Calculated properties

In the lab, KTlCl4 (I41/a) shows a volume of 30.33 Å³/atom (diffraction). KTlCl4 (I41/a) was studied in PET-OMat-S (machine-learned potential), where its mean atomic volume equals 33.3 Å3/atom.

WCoPt (Imm2) was studied in PET-OMat-S (machine-learned potential), where its mean atomic volume equals 14.0 Å3/atom.

Hg4S3Se (Pm) was studied in HISS, where its mean atomic volume equals 26.2 Å3/atom.

AgCuAl2Se4 (Amm2) was studied in B1WC, where its mean atomic volume equals 22.5 Å3/atom.

Sc6RuTeSe (P-6) was studied in PET-OMAD-S (machine-learned potential), where its mean atomic volume equals 20.3 Å3/atom.

ScZr3Cu4 (P4/mmm) was studied in PBEsol, where its mean atomic volume equals 16.7 Å3/atom.

PdGe3P2 (P1) was studied in r²SCAN, where its mean atomic volume equals 18.7 Å3/atom.

ZrFeGa (P-62m) was studied in MACE-MPA-0 (machine-learned potential), where its mean atomic volume equals 15.8 Å3/atom.

Within N12, Co2HfGe2 (Fmmm) is found to have a mean atomic volume of 13.9 Å3/atom.

Within r²SCAN, Au2Ag2SnBi (I4mm) is found to have a mean atomic volume of 21.3 Å3/atom.

Within HISS, Ta4Cr3 (P6/mmm) is found to have a mean atomic volume of 15.1 Å3/atom.

Within PBEsol, Ti2MoC2N (Imm2) is found to have a mean atomic volume of 9.8 Å3/atom.